{"formula": "orthorhombic Zr4AsP", "sg": "Imma", "xc": "DFT-HSE06", "bulk modulus K [GPa]": 140}
{"formula": "rhombohedral SrCaZrPbO6", "sg": "R3", "xc": "DFT-r2SCAN", "unit cell dimension a [Å]": 5.811, "cell length c [Å]": 14.40, "density [g/cm³]": 6.174, "mean NN distance [Å]": 2.163, "shortest Ca nearest-neighbour distance [Å]": 2.382, "longest Ca–neighbour distance in the first coordination sphere [Å]": 2.472}
{"formula": "MgLa4Ga", "sg": "P4/mmm", "xc": "PET-MAD-S 1.6 (machine-learned potential)", "Voigt–Reuss–Hill shear modulus [GPa]": 10.85, "aggregate Young's modulus Y (VRH) [GPa]": 28.96, "elastic constant C11 [GPa]": 48.44, "elastic constant C12 [GPa]": 37.12, "elastic constant C13 [GPa]": 28.04, "elastic constant C33 [GPa]": 25.00}
{"formula": "trigonal SrLaCu2P2", "sg": "P-3m1", "case": "on the lattice of SrLaPt2P2", "xc": "DFT-PBEsol", "electron-phonon resistivity at 300 K [μΩ-cm]": 55}
{"formula": "cubic Ti4Pt4SiGe3", "sg": "P-43m", "xc": "DFT-r2SCAN", "V/N [Å³/atom]": 17}
{"formula": "tetragonal SbB3N4", "sg": "P-4m2", "xc": "r2SCAN+D3(BJ)", "formation energy from the elements [eV per atom]": -0.4}
{"formula": "LN-type ZnSnO3", "case": "+3% biaxial strain in the (11-20) plane", "xc": "EV93", "mean electronic dielectric constant ε∞": 4.575, "orientationally averaged refractive index in the long-wavelength limit": 2.139}
{"formula": "monoclinic NbP2", "sg": "C2/m", "xc": "DFT-r2SCAN", "formation energy from the elements [eV per atom]": -0.8}
{"formula": "cubic TaCoSi", "sg": "F-43m", "xc": "DFT-PBEsol", "bulk modulus K [GPa]": 219}
{"formula": "monoclinic In2AlGaN3As", "sg": "Pm", "xc": "DFT-r2SCAN", "density [g/cm³]": 5.904, "mean NN distance [Å]": 2.068, "unit cell dimension a [Å]": 5.885, "b [Å]": 3.399, "cell length c [Å]": 6.241, "β angle of the conventional unit cell [degrees]": 92.98}
{"formula": "tetragonal YAgGa2Al", "sg": "I-4m2", "xc": "PBEsol+U", "V/N [Å³/atom]": 19}
{"formula": "tetragonal AgCuHgGeSe4", "sg": "I-4", "case": "+1% biaxial strain in the (100) plane, other dimensions held", "xc": "PET-MAD-S 1.6+D3(BJ) (machine-learned potential)", "remark": "without LO-TO splitting", "top zone-centre optical mode [1/cm]": 247}
{"formula": "rock salt TiC", "case": "-1.5% uniaxial strain along [001]", "xc": "MEAM (force field)", "remark": "without LO-TO splitting", "top zone-centre optical mode [1/cm]": 721}
{"formula": "rhombohedral MgTe", "sg": "R3m", "xc": "DFT-HSE06", "calculated Eg [eV]": 3.3, "experimental value": "MgTe (F-43m): band gap 3.67 eV (2 K)"}
{"formula": "YB2", "sg": "I4/mmm", "xc": "DFT-r2SCAN", "wavenumber of the lowest-lying optical phonon at the Brillouin zone centre (negative if imaginary) [1/cm]": 170.9}
{"formula": "monoclinic Li3HF2", "sg": "C2/c", "xc": "DFT-PBEsol", "bulk modulus K [GPa]": 59}
{"formula": "tetragonal PtZnAg2", "sg": "P4mm", "xc": "MACE-MPA-0 (machine-learned potential)", "Voigt–Reuss–Hill shear modulus [GPa]": 34.17, "aggregate Young's modulus Y (VRH) [GPa]": 92.18, "elastic constant C11 [GPa]": 158.9, "elastic constant C12 [GPa]": 64.20, "elastic constant C13 [GPa]": 91.56, "elastic constant C33 [GPa]": 109.1}
{"formula": "NbRu2In", "sg": "I4/mmm", "xc": "r2SCAN+SOC", "V/N [Å³/atom]": 16}
{"formula": "Ru2Ga3", "sg": "I4/mmm", "case": "+1.5% uniaxial strain along [100], other dimensions held", "xc": "MACE-MPA-0 (machine-learned potential)", "total energy per atom referenced to zero strain [meV atom⁻¹]": 2.570, "uniaxial stress (tension positive) [GPa]": 3.768}
{"formula": "trigonal InGa3Te3Se", "sg": "P3m1", "case": "-0.75% biaxial strain in the (0001) plane", "xc": "r2SCAN+D3(BJ)", "perpendicular strain ε⊥ along the (0001) normal [%]": 0.407}
{"formula": "trigonal InAl3P2Sb2", "sg": "P3m1", "xc": "DFT-PBEsol", "θD^el [K]": 314.4}
{"formula": "orthorhombic Nb", "sg": "Fddd", "case": "at 9 GPa", "xc": "optB88-vdW", "wavenumber of the lowest-lying optical phonon at the Brillouin zone centre (negative if imaginary) [1/cm]": 20.66}
{"formula": "triclinic SiGe3S4Se4", "sg": "P1", "xc": "PET-OMat-S (machine-learned potential)", "formation energy from the elements [eV per atom]": -0.3}
{"formula": "cubic TaCu2In", "sg": "Fm-3m", "case": "+3% biaxial strain in the (110) plane, other dimensions held", "xc": "PET-OMat-S (machine-learned potential)", "total energy per atom referenced to zero strain [meV atom⁻¹]": 24.82, "avg. in-plane stress (+ = tension) [GPa]": 7.821}
{"formula": "Zn2GaAl3O8", "sg": "R-3m", "xc": "r2SCAN+D4", "electron band mass [m_e]": 0.34}
{"formula": "CdIn5", "sg": "P4/mmm", "xc": "DFT (LDA)", "V/N [Å³/atom]": 24}
{"formula": "monoclinic La3YIn4S12", "sg": "Pm", "xc": "DFT-r2SCAN", "εs": 23}
{"formula": "zinc blende AlN", "xc": "DFT-r2SCAN", "unit cell dimension a [Å]": 4.367, "density [g/cm³]": 3.269, "mean NN distance [Å]": 1.891, "shortest Al nearest-neighbour distance [Å]": 1.891, "longest Al–neighbour distance in the first coordination sphere [Å]": 1.891, "experimental value": "a = 4.38 Å (zincblende); AlN (hexagonal, P63mc): density 3.25 g/cm³ (293 K)"}
{"formula": "tetragonal LaInTe", "sg": "P4/nmm", "xc": "DFT-HSE06", "average DOS within approximately ±0.2 eV of the Fermi level [states/eV per atom]": 0.635}
{"formula": "monoclinic HfZr3O8", "sg": "Pm", "xc": "DFT-r2SCAN", "mean Hf–neighbor distance (9 nearest neighbors) [Å]": 2.271, "mean Zr–neighbor distance (9 nearest neighbors) [Å]": 2.277}
{"formula": "tetragonal Al2B3N5", "sg": "I-4m2", "case": "at 10 GPa", "xc": "WC", "calculated Eg [eV]": 2.4}
{"formula": "orthorhombic PdSnSb2", "sg": "Cmmm", "xc": "PET-OMat-S (machine-learned potential)", "formation energy from the elements [eV per atom]": -0.2}